First-principles data

At the r2SCAN+rVV10 level, tetragonal MoB(001) deposited on cubic TiC(100), coincidence cell 2 shows a work of separation of 3.37 J/m², a shortest distance across of 1.64 Å and a contact potential of 0.125 eV.
At the r2SCAN level, AlCNSi in P3m1 shows a strain at the best match to GaN(0001) that keeps its symmetry of 3.0 %, a smallest cell that fits GaN(0001) within 2% of 105 Å², a strain at the best simple match to GaN(0001) that keeps its symmetry of 2.99 % and a strain at the best simple match to GaN(0001) of 3.0 %.
According to r2SCAN+rVV10 with HSE06 band edges, the α-CaF2(111)/trigonal ZrSe2(0001) heterojunction, coincidence cell 2 has a valence offset (film less substrate) of -3.92 eV and a conduction offset (film less substrate) of 4.73 eV.
At the r2SCAN level, SiO2/HfO2 (amorphous, oxide dipole layer with Na/Ba = 75/25) (remark: a learned potential made the glass) shows a threshold shift of -1.51 V, an added thickness of 2.00 Å and an energy per cation from its crystalline oxide of -1.28 eV.
At the r2SCAN+rVV10 with HSE06 band edges level, the monoclinic BiO2(111)/ε-GaSe(0001) heterojunction shows a valence offset (film less substrate) of -2.15 eV and a conduction offset (film less substrate) of -1.62 eV.
According to r2SCAN+rVV10, Fm-3m LaH2(111) on Fd-3m LaRh2(111) has a work of separation of 1.94 J/m², a shortest distance across of 1.69 Å and a contact potential of -0.544 eV.
According to r2SCAN+rVV10 with HSE06 band edges, a film of TiAl(101) on β-YF3-type YF3(010) has an electron barrier of 3.04 eV.
At the HSE06 level, Gd2O6TiZn in P21/c shows a theoretical least direct gap of 4.80 eV and a theoretical band gap with spin-orbit coupling of 4.79 eV. Measurements on it find a band gap of 3.8 eV (powder, diffuse reflectance).
According to r2SCAN+rVV10 with HSE06 band edges, Pm-3m SrTl(110) on Ia-3 La2O3(110) (remark: this method failed a lab check: a barrier's change between two metals on one substrate) has an electron barrier of 0.890 eV and a hole barrier of 4.02 eV.
According to r2SCAN+rVV10, hexagonal Zr(10-11) deposited on h-YInO3(10-10) has a shortest distance across of 2.02 Å and an interface dipole of 0.808 eV.
According to HSE06 + SOC, a MgS0.375Se0.625/Hg0.5625Cd0.4375S heterostructure, strained to InP (001) has an electron barrier from the first layer into the second of -1.94 eV, a hole barrier from the first layer into the second of -0.697 eV, a theoretical first layer's gap of 3.69 eV and a theoretical second layer's gap of 1.04 eV.
At the r2SCAN+rVV10 level, tetragonal NbP(101) deposited on hexagonal YCuO2(10-10) (remark: this method failed a lab check: work of separation) shows a work of separation of 1.31 J/m².